At the DFT-r2SCAN level, ScCu2AlO4 in P-3m1 shows a bulk modulus of 164 GPa.
According to PET-OMat-S (machine-learned potential), tetragonal tin lead germanide (SnPbGe₂) in P4̄m2 has a polycrystalline shear modulus in the Voigt-Reuss-Hill approximation of 22.40 GPa, a VRH Young's modulus of 56.79 GPa, an elastic stiffness c11 of 76.26 GPa, an elastic stiffness c12 of 15.87 GPa, an elastic stiffness c13 of 30.66 GPa and an elastic stiffness c33 of 59.99 GPa.
According to DFT-PBE, a two-dimensional crystal of BiSbSe₃ (in-plane strain: +1%, biaxial) has an electron affinity of 5.19 eV.
According to DFT-PBEsol, PtMn in P4/mmm (remark: doubtful: the run may have ended in a false, metastable or unconverged electronic or spin state) has a D(E) averaged from about 0.4 eV below to about 0.4 eV above E_F of 0.595 states/eV per atom and a maximum local spin moment of 3.422 μ_B. In experiments on it, the ordered moment is 4.3 μB (powder, for Mn, 295 K, neutron diffraction).